Calculated properties

## Bi3InTe4 (Pm, monoclinic)
r2SCAN+rVV10 results
enthalpy of formation: -0.25 eV/atom

## LaAsTe (Pnma, orthorhombic)
r2SCAN+rVV10 results
enthalpy of formation: -1.52 eV/atom

## ScNi (Pm-3m)
r²SCAN results
enthalpy of formation: -0.48 eV/atom
measured: formation enthalpy -89.3 kJ/mol (give or take 0.024, by direct synthesis calorimetry)

## Ca2Pd6As5 (I4/mmm, tetragonal)
r²SCAN results
enthalpy of formation: -0.70 eV/atom

## Ni7Zn6Ge2 (Fd-3m, cubic)
r²SCAN results
enthalpy of formation: -0.23 eV/atom

## Bi3Se2S2 (C2/m, monoclinic)
r2SCAN+rVV10 results
enthalpy of formation: -0.29 eV/atom

## G-phase Mg6Ni16Ge7
r²SCAN results
enthalpy of formation: -0.36 eV/atom

## CsNO3 (Pmmn, orthorhombic)
HSE06+D3 results
enthalpy of formation: -1.07 eV/atom
measured: CsNO3 (P31): formation enthalpy -506 kJ/mol (298 K)

## ordered LiSn0.5Si0.5S2 (I-42m, tetragonal)
r2SCAN+rVV10 results
enthalpy of formation: -1.01 eV/atom

## K2SnO3 (Pnma)
r²SCAN results
enthalpy of formation: -1.78 eV/atom

## Hf2Ta2Al3 (P6/mmm, hexagonal)
r²SCAN results
enthalpy of formation: -0.41 eV/atom

## Bi2O2S (Pnnm, orthorhombic)
r2SCAN+rVV10 results
enthalpy of formation: -1.11 eV/atom